First-principles data

DFT-r2SCAN gives NbCo₅Al₄ in P4/mmm, No. 123 a volume dependence of the magnetic moment, ∂ln m/∂ln V of 4.77 and an incompressibility K of 165 GPa. DFT-r2SCAN predicts that Tl₂CoCr₂Se₆ in C2/m, No. 12 has a DOS at the Fermi level of 0.32 per eV per atom. r²SCAN+rVV10 gives Ag3IrCl8 in C222 a density of states at the Fermi energy including spin-orbit interaction of 0.42 per eV per atom. DFT-r2SCAN gives WCo₃ in Pm-3m, No. 221 (remark: metallic, and in good metals electrons carry most of the heat) a B/G ratio of 1.83, a compressional wave velocity of 6.20 km/s, a shear-wave speed cs of 3.48 km/s, a mean sound velocity vm of 3.87 km/s, a characteristic Debye temperature Θ of 514 K and a minimum lattice contribution to the thermal conductivity of 1.5 W/m-K. DFT-r2SCAN predicts that CaZn₄ in I4/mmm, No. 139 has an unscreened free-carrier plasma energy ħω_p of 6.25 eV, a minimum unscreened ħω_p over polarizations of 6.13 eV, a lowest plasmon excitation energy of 12.08 eV, a −ε′/ε″ (633 nm) of 0.74, a percentage of solar radiation absorbed by an opaque slab of 27 % and a visible light transmittance of a 10 nm film of 17 %. DFT-r2SCAN predicts that CsKCl2F2 in I4mm has a me* of 2.90 m0. r²SCAN+U+rVV10 predicts that CsSrVBr₆ in P312, No. 149 has a hole eff. mass (ab plane) of 9.5 m0 and a hole effective mass along [001] of 13 m0. r²SCAN+rVV10 gives CsSmMgTe₃ in Cmcm, No. 63 an E(VB) − E(VB−1) of 0.00 eV. DFT-r2SCAN gives Rb₃Li₂HgF₈ in P-3m1, No. 164 a nearest-neighbour Li–F distance of 1.74 angstrom, a nearest-neighbour Hg–F distance of 2.20 angstrom and a nearest-neighbour Rb–F distance of 2.62 angstrom. DFT-r2SCAN gives SrWO₂N in P1, No. 1 a G-modulus of 115 GPa, a Young's modulus of 290 GPa, a Poisson's ratio of 0.26, a density of 8.37 g/cm^3, an incompressibility K of 204 GPa and a universal anisotropy index A^U of 0.13. DFT-r2SCAN gives Ba₃Ga₂Ge₃ in Cmcm, No. 63 an electron occupation of the 4s subshell per germanium atom of 1.5, a centroid of the occupied Ge 4s PDOS (EF = 0) of -8.11 eV, an electron occupation of the 4p subshell per germanium atom of 3.4 and a centroid of the occupied Ge 4p PDOS (EF = 0) of -2.21 eV. r²SCAN+rVV10 gives cotunnite (lead(II) chloride) in Pnma, No. 62 an electron density-of-states effective mass of 0.88 m0, a NC (300 K) of 2.1e+19 per cm³, an energy offset of the second conduction band from the first of 0.28 eV, an effective mass of a hole (m*h) of 0.89 m0, a hole DOS mass mdh of 1.4 m0 and a valence-band effective DOS at room temperature of 4.3e+19 per cm³. DFT-r2SCAN gives CaZrZn₁₇ in R3m, No. 160 an unscreened free-carrier plasma energy ħω_p of 3.81 eV, a lowest plasmon excitation energy of 12.48 eV, a −ε′/ε″ (633 nm) of 0.04, a percentage of solar radiation absorbed by an opaque slab of 35 %, a visible light transmittance of a 10 nm film of 14 % and a width of the hyperbolic region of 0.00 eV. DFT-r2SCAN gives BaPtGe₂ in Cmcm, No. 63 a CIELAB lightness of 72, a CIELAB red-green coordinate a* of 2, a b* of 1 and a C* of 2. DFT-r2SCAN gives Hf₂GaC in R3m, No. 160 a main component Vzz of the EFG tensor at Ga of -16.7 ×10²¹ V/m², a gallium electric field gradient (EFG) asymmetry parameter of 0.00, a magnitude of e²qQ/h at the Ga site of 69.1 MHz, a max. NQR freq. (Ga) of 34.5 MHz, a main component Vzz of the EFG tensor at C of 0.34 ×10²¹ V/m² and a carbon electric field gradient (EFG) asymmetry parameter of 0.00. r²SCAN+rVV10 gives alpha-strontium bromide a volume per atom of 31.6 Å³/atom. Experimentally, SrBr2 (P4/n) has a volume of 32.08 Å³/atom (diffraction).